{"formula": "TaAlB4", "sg": "Pmmm, no. 47", "case": "neutral Al-on-B antisite defect (site 1 of 2), 24-atom cell", "xc": "GGA-PBE", "N(E) within ~0.4 eV of EF [states/eV per atom]": 0.214}
{"formula": "Mg2SnS3(10-10) slab", "sg": "P-3m1, no. 164", "case": "6.6 Å film", "xc": "WC", "conduction band minimum below the vacuum level [eV]": 3.56}
{"formula": "greenockite (cadmium(II) sulfide)", "case": "Mn-for-Cd substitution, 25% Mn", "xc": "B3LYP", "computed width of the largest electronic gap close to EF [eV]": 2.181, "computed energy gap between occupied and unoccupied states [eV]": 2.181, "total spin moment ms of the cell [μB]": 5, "maximum atom-resolved spin moment [μB]": 4.408, "experimental value": "undoped CdS (wurtzite, P63mc): band gap 2.5 eV"}
{"formula": "SrAu2(11-20) slab", "sg": "P6/mmm, no. 191", "case": "9.6 Å film", "xc": "r²SCAN+rVV10", "E_vac − EF [eV]": 3.53}
{"formula": "ordered W0.5Mo0.5O3", "sg": "Pc, no. 7", "xc": "r²SCANh", "computed width of the largest electronic gap close to EF [eV]": 2.565, "computed energy gap between occupied and unoccupied states [eV]": 2.565}
{"formula": "ordered CdS0.2Te0.8", "sg": "Cm, no. 8", "xc": "PET-MAD-S 1.6 (machine-learned potential)", "mean atomic volume [Å3/atom]": 33.1}
{"formula": "Mg2ZnO3(010) slab", "sg": "Immm, no. 71", "case": "4.3 Å film", "xc": "PBE+D4", "ionization potential [eV]": 5.06}
{"formula": "TaNbCS(010) slab", "sg": "Imm2, no. 44", "case": "4.7 Å film", "xc": "MACE-MPA-0 (machine-learned potential)", "surface energy per unit area [J/m^2]": 1.70}
{"formula": "NbSSe", "sg": "P6_3mc, no. 186", "case": "sheet, 1 layer", "xc": "PBE+D3(BJ)", "cleavage energy [J/m^2]": 0.54}
{"formula": "TaWS2Se2", "sg": "P-6m2, no. 187", "case": "Bi-for-Se substitution, 1 in 8", "xc": "LDA", "remark": "doubtful", "N(E) within ~0.4 eV of EF [states/eV per atom]": 0.464}
{"formula": "GaAl3N4", "sg": "Pm", "case": "Sc substituting for Al (site 2 of 6), 1 in 12", "xc": "LDA", "computed width of the largest electronic gap close to EF [eV]": 3.549, "computed energy gap between occupied and unoccupied states [eV]": 3.549, "experimental value": "Al0.75Ga0.25N (alloy, wurtzite, P63mc): band gap 5.25 eV (film, 300 K, deep-UV photoluminescence)"}
{"formula": "lutetium nickel borocarbide(100) slab", "sg": "I4/mmm, no. 139", "case": "6.9 Å film", "xc": "r²SCAN", "E_vac − EF [eV]": 4.30}
{"formula": "Mg6CdFeO8", "sg": "P4/mmm, no. 123", "xc": "GGA-PBEsol", "remark": "doubtful", "N(E) within ~0.4 eV of EF [states/eV per atom]": 0.199, "spin polarization near the Fermi level [%]": -93.78}
{"formula": "ordered Mg0.75Zn0.25O(11-20) slab", "sg": "R-3m, no. 166", "case": "6.0 Å film", "xc": "GGA-PBE", "ionization potential [eV]": 4.89}
{"formula": "Si3CGe2", "sg": "P3m1, no. 156", "case": "P-for-Ge substitution (site 2 of 2), 12.5% P", "xc": "LDA", "N(E) within ~0.4 eV of EF [states/eV per atom]": 0.164}
{"formula": "AuCuSn2", "sg": "R3", "xc": "GGA-PBEsol", "N(E) within ~0.4 eV of EF [states/eV per atom]": 0.339}